First-principles data

DD-r2SCANH with spin-orbit coupling gives TiSnO₄ [Cmm2] a calculated band gap of 4.22 eV.

r2SCAN+U predicts that Mn₂FeO₃ [C2/m] has a calculated band gap of 1.82 eV.

DD-r2SCANH with spin-orbit coupling gives Cs₃GaS₃ [C2/m] a calculated band gap of 4.79 eV.

HSE06 hybrid DFT predicts that Na₅LiB₆O₁₂ [C2] has a calculated band gap of 6.04 eV.

r2SCAN+rVV10 predicts that (SF₃)(BF₄) [I23] has a calculated band gap of 6.33 eV.

HSE06 hybrid DFT gives SiS₂ [P4₂/nmc] a calculated band gap of 3.01 eV.

r2SCANh gives NiPt₂O₆ [C2/c] a calculated band gap of 2.10 eV.

HSE06 hybrid DFT predicts that SiTeS [P2₁/c] has a calculated band gap of 2.52 eV.

r2SCAN meta-GGA predicts that Sm₃Pd₈Sb₄ [Fm-3m] (remark: 4f levels left out) has a calculated band gap of 0.00 eV.

HSE06+D3 predicts that As2Se2O7 [Imm2] has a calculated band gap of 5.03 eV.

HSE06 hybrid DFT predicts that RuOs₃B₄ [P-6m2] has a calculated band gap of 0.00 eV.

optB86b-vdW predicts that Mg₂N [R-3m] has a calculated band gap of 0.00 eV.

HSE06 hybrid DFT gives InSI [Pbca] a calculated band gap of 2.65 eV.

HSE06 hybrid DFT gives CoHf₃Ti₃TaO₁₆ [P1] a calculated band gap of 3.72 eV.

HSE06 hybrid DFT predicts that V2WSe3S3 [P63cm] has a calculated band gap of 0.83 eV.

HSE06 hybrid DFT gives MgTiN₂ [R-3m] a calculated band gap of 1.28 eV.

HSE06 hybrid DFT gives MgCdSb4 [F222] a calculated band gap of 1.04 eV.

HSE06 hybrid DFT gives Sc₃Au₃Sb₄ [I-43d] a calculated band gap of 0.82 eV.

HSE06 hybrid DFT predicts that SrLa₂O₄ [I-42d] has a calculated band gap of 5.36 eV.

HSE06 hybrid DFT predicts that CuPt₂TiO₇ [P-1] has a calculated band gap of 2.50 eV.

HSE06 hybrid DFT gives Li4(O2)F2 [P63/mmc] a calculated band gap of 5.18 eV.

HSE06 with spin-orbit coupling gives Be₂ThB₂O₇ [Pmn2₁] a calculated band gap of 6.46 eV.

DFT-LDA gives NaMg₂Bi₂ [C2/m] a calculated band gap of 0.00 eV.

DFT (PBEsol) gives RuZn5 [P-62m] a calculated band gap of 0.00 eV.

When CuInTe2 (I-42d) is measured, the band gap is 0.95 eV. HSE06 hybrid DFT predicts that CuInTe2 [I-42d] has a calculated band gap of 0.97 eV.

HSE06 hybrid DFT predicts that PHF₄ [P2₁/c] has a calculated band gap of 9.56 eV.

As measured, GaAs (F-43m) has a band gap of 1.42 eV (zincblende, 300 K, spectroscopic ellipsometry). HSE06 hybrid DFT gives zinc-blende GaAs a calculated band gap of 1.28 eV.

HSE06 hybrid DFT predicts that Li8(NO3)6(O2) [C2/c] has a calculated band gap of 3.31 eV.

HSE06 hybrid DFT predicts that AcTiO₃ [Pnma] has a calculated band gap of 0.92 eV.

r2SCANh predicts that GeOS [I2₁2₁2₁] has a calculated band gap of 3.59 eV.

HSE06 hybrid DFT predicts that Cu₂GeO₃ [C2/c] has a calculated band gap of 1.63 eV.

r2SCAN+rVV10 gives ordered Sr₀.₂₅Ca₀.₇₅SbS₂F [P1] a calculated band gap of 1.33 eV.